Calculated properties

Compound; Symmetry; System; Method; Remark; Result; observed
CuInF4; Cmmm; -; SevenNet-l3i5 (machine-learned potential); -; cell volume per atom 14.6 A^3/atom; -
SnMo2ReS8; P3m1; -; rev-vdW-DF2; -; average DOS within approximately ±0.4 eV of the Fermi level 0.269 states/eV per atom; -
SrCaZrRuO6; Pmmm; -; SevenNet-0 (machine-learned potential); -; lowest zone-centre optic mode frequency (negative when imaginary) -188.6 cm^-1; -
ordered Al0.5Ga0.5As; P-4m2; biaxial ε_∥ = -0.8%, (001) plane; PBEsol; -; cell volume per atom 22.6 A^3/atom; -
copper germanium selenide; Cm; -; LDA; -; average DOS within approximately ±0.4 eV of the Fermi level 0.401 states/eV per atom; -
RuCoRh; I4mm; -; PBEsol; -; computed band-gap energy 0.00 eV; -
HgTe2I; Pmma; -; PET-MAD-S 1.6 (machine-learned potential); -; formation enthalpy -0.14 eV atom⁻¹; -
BaCd2S3; Cmmm; -; PBEsol; -; formation enthalpy -0.91 eV atom⁻¹; -
EuOs2C2; Fddd; -; PBE+U; -; largest local spin magnetic moment μ_spin 6.710 μB; -
4H-germanium; -; biaxial ε_∥ = +3%, (0001) plane; PBE; -; computed band-gap energy 0.00 eV; -
platinum ditelluride; -; freestanding sheet; PBE; -; "mean nearest-neighbour (NN) spacing 2.705 Å; thickness between the outermost atoms 2.780 Å; length of lattice vector a 4.020 Å; average Te-site bond length (3 nearest neighbors) 2.705 Å"; -
manganese metal; Im-3m; -; PBEsol; -; cell volume per atom 10.5 A^3/atom; Mn (I-43m): volume = 12.20 Å³/atom (diffraction)
GaVC2; P3m1; biaxial ε_∥ = +3.6%, (0001) plane; PBEsol; -; cell volume per atom 12.1 A^3/atom; -
ordered Sr0.5Ca0.5Zn2Bi2; P2/m; -; SevenNet-l3i5 (machine-learned potential); -; lowest zone-centre optic mode frequency (negative when imaginary) 23.88 cm^-1; -
NaYSi2O6; P4/mmm; at p = 4 GPa; HSE06@PBE; -; computed minimum direct band gap 7.277 eV; -
TiPtNi2Si4; Pm; -; PBE; -; "length of lattice vector a 5.427 Å; b-axis lattice constant 3.733 Å; unit-cell parameter c 5.738 Å; ρ 7.011 g/cm³; mean nearest-neighbour (NN) spacing 2.361 Å; lattice parameter β (conventional cell) 105.6 °"; -
InAl2AsSb2; P3m1; -; LDA; without LO-TO splitting; highest-frequency Γ mode without LO–TO splitting 333 cm^-1; -
TaW6Mo; P2/m; -2% biaxial strain in the (001) plane; WC; -; average DOS within approximately ±0.2 eV of the Fermi level 0.416 states/eV per atom; -
ordered In0.8Al0.2P; R3m; -; PET-OMAD-S (machine-learned potential); -; compression modulus 69 GPa; -
Pt7Ge2Si2; P3m1; -; LDA; -; "ρ 15.06 g/cm³; mean nearest-neighbour (NN) spacing 2.432 Å; length of lattice vector a 3.913 Å; unit-cell parameter c 13.03 Å; avg. 1NN shell distance (Pt site) 2.868 Å"; -
GaAl2N3; P3m1; biaxial ε_∥ = +1%, (0001) plane; GW (G0W0@PBE); -; computed band-gap energy 4.09 eV; GaAl2N3 (alloy, P63mc): band gap = 4.87 eV (film, optical transmittance and reflectance)
ZrSiCSn; P3m1; lattice parameters set to GeSiCSn values; PBE; -; average DOS within approximately ±0.2 eV of the Fermi level 0.176 states/eV per atom; -
Pt3Zn3Sb2; Pmm2; -; optB88-vdW; doubtful: it relaxed to a cell whose proportions differ from the given one's by over 8%; formation enthalpy -0.11 eV atom⁻¹; -
CuInCl4; P2/m; at p = 8 GPa; PBE+D3(BJ); -; "longest Cu–neighbour distance in the first coordination sphere 2.450 Å; (V − V_0)/V_0 -17.52 %"; -